First-principles data

CdTeMoO$_6$ [P-42$_1$m, no. 113], +1.2% (001) biaxial strain; rev-vdW-DF2; theoretical lowest direct band-gap energy E$_{dir}$: 3.179 eV; vs experiment: unstrained CdTeMoO6 (tetragonal, P-421m): band gap = 3.59 eV
Janus SnSSe [P3m1, no. 156]; PET-MAD-S 1.6+D3(BJ) (machine-learned potential); ΔH$_f$: -0.50 eV/atom
CoFe$_2$VO$_6$ [P-1, no. 2]; DFT (r2SCAN); highest spin magnetic moment among all atomic sites: 4.000 μB
Hf$_2$TiSiO$_8$ [I-4m2, no. 119], [110], [001] shear strain component = +3.6%; RPBE; theoretical lowest direct band-gap energy E$_{dir}$: 3.880 eV
ordered Hf$_{0.25}$Zr$_{0.75}$O$_2$ [Amm2, no. 38], -3% (001) biaxial strain; SevenNet-0 (machine-learned potential); volume: 11.1 A^3/atom
ordered LaPd$_2$Ga$_{1.5}$Al$_{1.5}$ [P6/mmm, no. 191], -1% (10-10) biaxial strain; DFT (PBEsol); cell parameter along the c axis: 8.393 Å; density: 7.701 g/cm^3; mean NN distance: 2.686 Å; shortest Al–neighbor distance in the first coordination shell: 2.566 Å; longest Al–neighbour distance in the first coordination sphere: 2.728 Å; lattice strain Δd/d$_0$ of the (10-10) planes: 0.907 %
MoSiC$_2$ [P3m1, no. 156], at a pressure of 8 GPa; DFT (r2SCAN); theoretical band gap: 0.00 eV
GaB$_2$N$_2$P [Cm, no. 8], at a pressure of 15 GPa; GLLB-SC; electron effective mass: 0.82 m0
coesite (silica), +0.75% (001) biaxial strain; non-SCC DFTB (tight binding); volume: 11.1 A^3/atom; vs experiment: unstrained SiO2 (C2/c): volume = 11.38 Å³/atom (diffraction)
ordered Sn$_{0.25}$Ge$_{0.25}$Si$_{0.5}$O$_2$ [P1, no. 1], -0.5% (001) biaxial strain; DFT (PBE); lattice parameter a: 5.121 Å; b lattice parameter: 5.132 Å; cell parameter along the c axis: 7.425 Å; density: 3.196 g/cm^3; mean NN distance: 1.691 Å; shortest Sn–neighbor distance in the first coordination shell: 1.955 Å
rhombohedral AlBiFe2O6 [#146]; DFT-LDA (remark: doubtful: the gap is so narrow that the bands may be inverted); harmonic average of the effective mass of holes over crystal directions: 1.611 m0
InBAsSb [R3m]; PET-OMat-S (machine-learned potential) (remark: doubtful: it includes the strain energy of another functional's geometry); ΔH$_f$: 0.17 eV/atom
ordered BaTi$_{0.5}$Hf$_{0.5}$O$_3$ [Fm-3m, no. 225]; PBEsol+U; volume: 13.6 A^3/atom
Hf$_3$CoNiSi$_3$ [Amm2, no. 38]; SevenNet-0 (machine-learned potential); volume: 15.3 A^3/atom
Ga2TiO5 [C2/c], +0.8% uniaxial strain along [010]; optB88-vdW; volume: 10.6 A^3/atom
gamma′-tetrairon nitride; DFT (PBEsol); ΔH$_f$: -0.06 eV/atom; vs experiment: formation enthalpy = -2.5 kcal/mol, or -0.0217 eV/atom (298 K)
PbZn2PSb [P4mm], at 2 GPa; DFT (PBE); volume: 24.9 A^3/atom
CdSnO$_2$ [P4/nmm, no. 129]; rev-vdW-DF2; lattice parameter a: 4.053 Å; cell parameter along the c axis: 8.006 Å; density: 6.644 g/cm^3; mean NN distance: 2.241 Å
ZnGeBr$_6$, two-dimensional structure; DFT (PBEsol); lattice parameter a: 6.420 Å; mean NN distance: 2.504 Å; thickness excluding van der Waals radii: 2.915 Å
hexagonal close-packed lanthanum; DFT (PBE) (remark: doubtful); avg. Fermi velocity v$_F$: 2.899 10⁵ m/s
α-quartz germanium dioxide; rigid-ion Morse (force field); volume: 16.6 A^3/atom; vs experiment: volume = 13.54 Å³/atom (298 K, diffraction)
YSc$_2$InN$_4$ [I-4m2, no. 119], +1.5% (001) biaxial strain; WC; theoretical band gap: 0.69 eV
MgHf$_2$O$_5$ [Cmcm, no. 63], uniaxial strain ∥ [010]: -1.6%; DFT (PBEsol); strain energy E$_s$: 2.215 meV per atom; uniaxial tensile stress (negative in compression): -3.285 GPa
VSnS$_4$ [P3m1, no. 156], -2.25% (0001) biaxial strain; PBE+D3(BJ); lattice strain Δd/d$_0$ of the (0001) planes: 1.379 %